| crystal | space group | system | theory | remark | result | experiment |
|---|---|---|---|---|---|---|
| Sn5SiN8 | Pm | - | DFT (PBEsol) | - | m_e* 0.16 m_e | - |
| Y₃PdZn₃Si₂ | P31m, #157 | - | HSE06 hybrid DFT | - | electronic DOS in a window of about ±0.4 eV centered on the Fermi energy 0.324 states/eV per atom | - |
| CaWO4 | I41/a | (101) surface, 14.2 Å film | HSE06 hybrid DFT | - | surface energy 0.56 J/m2 | - |
| (1 1 0) Cs₂GeBr₆ surface | Fm3̄m, #225 | 15.1 Å thick layer | HISS+SOC | - | electron affinity (EA) 4.94 eV | - |
| V₂CrRh₅ | Amm2, #38 | - | optB86b-vdW | not the ground state; doubtful: it includes the strain energy of another functional's geometry | E_form -0.30 eV per atom | - |
| (1 0 0) Co₃Pt₄Ni surface | I4/mmm, #139 | 9.4 Å thick layer | r2SCAN meta-GGA | - | electronic DOS in a window of about ±0.2 eV centered on the Fermi energy 0.792 states/eV per atom; near-E_F spin polarization -55.19 %; highest spin magnetic moment among all atomic sites 2.264 μ_B | - |
| ordered Mg₀.₂₅Cd₀.₇₅S | P3m1, #156 | Be_{Mg}, 1 of 4 replaced | HSE06 hybrid DFT | doubtful: it includes the strain energy of another functional's geometry | substitution energy E_sub 1.59 eV | - |
| IrSiTe | P21/c | (100) surface, 5.8 Å film | revTPSS | - | theoretical direct gap E_g,dir 0.353 eV | - |
| (1 0 0) ZrNiSi surface | I4/mmm, #139 | 11.1 Å thick layer | DFT (PBEsol) | - | electron work function 4.03 eV | - |
| Pb₈Bi₄IBr₃ | R3̄m, #166 | - | HSE06 hybrid DFT | doubtful: it includes the strain energy of another functional's geometry | mixing energy relative to Pb₂BiI and Pb₂BiBr in the R3̄m structure 3.300 meV atom⁻¹ | - |
| stannous iodide (SnI₂) | C2/m, #12 | Se_{I} (site 2 of 3), 1 of 18 replaced | rVV10 | - | lattice constant a 14.18 Å; b-axis length 4.483 Å; c-axis lattice parameter 10.85 Å; mean distance between the dopant and its 2 nearest neighbours 2.773 Å; atomic volume change ΔΩ/Ω_0 -2.967 % | - |
| HfNbAg | P4/nmm, #129 | - | PBEsol+DMFT | - | long-time d-shell moment in the paramagnet (maximum over sites) 0.092 μ_B; largest instantaneous d-shell magnetic moment 1.740 μ_B; quasiparticle mass enhancement 1.062 | - |
| (0001) CoAl₃ surface | P6₃/mmc, #194 | 15.0 Å thick layer | WC | doubtful: it includes the strain energy of another functional's geometry | surface energy 1.71 J/m2 | - |
| SrCaSn | P6̄2m, #189 | - | r2SCAN meta-GGA | - | atomic volume 35.2 Å3/atom | SrCaSn (Pnma): volume = 35.12 Å³/atom (diffraction) |
| In₃Ga₃N₃PAs₂ | P1, #1 | - | MS-B86bl | doubtful: it includes the strain energy of another functional's geometry | E_form 0.15 eV per atom | - |
| La3AuAl3Si2 | P-62m | (10-10) surface, 12.5 Å film | mBEEF | doubtful: it includes the strain energy of another functional's geometry | surface energy 0.81 J/m2 | - |
| Sc5Cu2 | C2/c | neutral He interstitial, 28-atom cell | r2SCAN meta-GGA | - | maximum change in position of a host atom 0.126 Å | - |
| BiAlO₃ | - | thin (001)-oriented layer, ~10 Å thick, indexed on the ordered crystal's axes, outermost Bi replaced by Y | DFT (PBEsol) | - | electron affinity (EA) 2.72 eV | - |
| ordered GaTe₀.₂₅Se₀.₇₅ | Pmn2₁, #31 | neutral V_{Se} (site 1 of 3), pure-element reservoirs, 32-atom supercell | DFT-LDA | doubtful: it includes the strain energy of another functional's geometry | defect formation energy 3.12 eV | - |
| manganese gallium oxide (MnGa₂O₄) | C2/m, #12 | (1 1 0) slab, 11.5 Å thick layer | DFT (PBEsol) | not the ground state | surface energy 0.96 J/m2 | - |
| Nb6VPt | I4/mmm | neutral Pt vacancy, 32-atom cell, from the pure elements | r2SCAN+SOC | - | defect formation energy 4.26 eV | - |
| RuCoNi | C2/m | (100) surface, 5.2 Å film | r2SCAN meta-GGA | - | surface energy 2.50 J/m2 | - |
| CrRuIrGa | F4̄3m, #216 | - | PBEsol+DMFT | not the ground state | long-time d-shell moment in the paramagnet (maximum over sites) 2.436 μ_B; largest instantaneous d-shell magnetic moment 2.861 μ_B | - |
| HfCu₂Si₂ | I4/mmm, #139 | Zn_{Si}, 1 of 10 replaced | r2SCAN meta-GGA | - | substitution energy E_sub -0.12 eV | - |